Compound & Symmetry & Functional & Volume [Å^3/atom] & experiment \\
\hline
hexagonal Na3P & P63/mmc & r2SCAN+rVV10 & 22.8 & volume = 23.32 Å³/atom (165 K, diffraction) \\
MnFeO3 & R-3, #148 & r2SCAN+U & 10.2 & - \\
V6GaSn & Pmna, #53 & GGA-PBE & 14.5 & - \\
Cs4CuO4 & P42/nmc, #137 & r²SCAN & 23.9 & - \\
In2TeS & R3m, #160 & r2SCAN+rVV10 & 30.9 & - \\
Cs2K2AuBi & P-6m2, #187 & r2SCAN+rVV10 & 40.9 & - \\
Ra2MgCl6 & P21/c, #14 & r2SCAN+rVV10 & 28.5 & - \\
lutetium oxyfluoride & P4/nmm, #129 & vdW-DF-cx & 10.9 & - \\
Sr3CrO5 & Pmmm & r2SCAN+U+rVV10 & 13.8 & - \\
Cu4SiP8 & I41/a & HSE & 16.4 & - \\
LaPdBi2 & P4/nmm, #129 & r2SCAN+rVV10 & 27.1 & - \\
GdMg3Ir5B & P2/m, #10 & r²SCAN & 15.2 & - \\